First-principles data

Calculations on cubic BAs (carriers: electrons) with PBEsol, with HSE06's band energies yield a valley factor (electrons) of 8.0.

Calculations on the (101) surface of Ag2BiNi2(AsO4)3 in I41/acd with r2SCAN+U (remark: may be polar) yield a surface energy γ of 1.0 J m⁻².

Calculations on Ba2Hg(BO3)2 in Pbcn with r2SCAN0 yield a calculated bandgap energy of 5.1 eV.

Calculations on rubidium niobium sulfide (RbNbS2) in P63/mmc with HSE06 yield a calculated minimum direct energy gap of 1.58 eV.

With r²SCAN, we obtain for the Lu-Co compound Lu5Co3 in P4/ncc a modulus of elasticity in shear of 22 GPa and a Young modulus of 59 GPa.

With r²SCAN, we obtain for MgBeSe2 in I-42d an E_f of -1.2 eV/atom.

With Boltzmann equation in PET-MAD, on a structure that the potential relaxed and DFT didn't, we obtain for GaBO3 in P21 (temperature: 300) a ratio of coherences' conductivity κC to total lattice thermal conductivity at room temperature (Boltzmann equation, machine-learned force field) of 1.87 %, a MLIP-BTE ratio of four-phonon to total scattering for heat-conducting modes at room temperature of 8.8 %, a phonon mean-free-path at a normalised accumulated thermal conductivity of 0.5 at room temperature (Peierls–Boltzmann equation, ML interatomic potential) of 61.0 nm, a lattice thermal conductivity along the a axis at room temperature from the Boltzmann transport equation with a machine learning interatomic potential of 10.81 W/m·K, a κ_lat along the b axis at room temperature from the phonon Boltzmann equation with a machine-learned potential of 11.41 W/m·K and a lattice thermal conductivity along the c axis at room temperature (BTE, MLIP) of 8.58 W/m·K.

Calculations on cesium tin oxide (Cs2SnO3) in Cmcm with GW (G0W0@r2SCAN) yield a calculated bandgap energy of 5.0 eV.

With r²SCAN, we obtain for SiB4CP4 in R3m a density of 2.99 g/cm³, a decomposition energy (negative if stable) of 54 meV/atom and an E_coh of 5.45 eV/atom.

With r²SCAN, we obtain for lead cadmium titanium oxide (PbCd2TiO6) in R3 a cell volume per atom of 13 Å3/atom.

With GGA-PBEsol, we obtain for CsIn2SbAs in Pmmn a ρel-ph (T = 300 K, lowest-resistivity direction) of 20.23 μΩ cm, a ρ_max/ρ_min over crystal directions of 57.35, a ρph(77 K) from Ziman's resistivity formula of 9.25 μΩ cm, a phonon-limited (1/ρ)(dρ/dT) at room temperature of 0.340 % per K, a Drude transport lifetime τtr at room temperature of 9.4 fs and a ħω_p (PBEsol) of 3.56 eV.

Calculations on CsTlTi4V6O24 in R-3 with r2SCAN+U yield a magnetization M of 0.0 μB/atom.

Calculations on Ag2S in Pn-3m with r2SCAN+rVV10 yield a cell volume per atom of 26 Å3/atom. Measurements on Ag2S (P21/c) find a volume of 17.97 Å³/atom (diffraction).

Calculations on Mo2Si2O7 in C2/m with a learned potential, Reuss's bound at 300 K, on a structure that the potential relaxed and DFT didn't yield a Reuss-averaged bulk modulus BR at room temperature (ML potential) of 180.0 GPa.

With r²SCAN, we obtain for the Zr-Cu-Ga compound ZrCu6Ga6 in Immm a magnetization M of 0.0 μB/atom.

Calculations on lanthanum scandium chromium telluride (LaSc2CrTe6) in Cmc21 with HSE06 yield a maximum on-site magnetic moment of 3.34 μ_B, a μ0M of 0.11 T and an energy advantage of parallel spin alignment over the best alternative arrangement of 0.0 meV per magnetic atom.

With vdW-DF-cx, we obtain for 3R-WSe2 a cell volume per atom of 20 Å3/atom. Experimentally, WSe2 (P63/mmc) has a volume of 20.26 Å³/atom (diffraction).

With r²SCAN, we obtain for the (20-21) surface of vanadium selenide (VSe) in P63/mmc (remark: may be polar) a surface energy γ of 1.2 J m⁻².

Calculations on CuAu-ordered In0.5Ga0.5P with r²SCAN yield a cell volume per atom of 23 Å3/atom.

Calculations on DyCuO3 in Pnma with r2SCAN+U+rVV10 yield a density of 8.57 g/cm³ and a decomposition energy (negative if stable) of 47 meV/atom.

Calculations on FeCoGe4 in Cmmm with r²SCAN yield a cell volume per atom of 17 Å3/atom.

With r2SCAN+rVV10, we obtain for zirconium selenide (Zr2Se3) in R-3 a density of 5.96 g/cm³, a decomposition energy (negative if stable) of 25 meV/atom, an E_coh of 5.59 eV/atom and a D(EF) of 0.39 per eV per atom.

With r²SCAN, we obtain for the (410) surface of zirconium titanium tin oxide (ZrTi4Sn3O16) in Pc a surface energy γ of 1.3 J m⁻².

With PBEsol, from the optical spectrum, we obtain for ScZrN2 in P63/mmc (wavelength: 633, thickness: 10) a free-carrier plasma frequency ωp of 4.24 eV.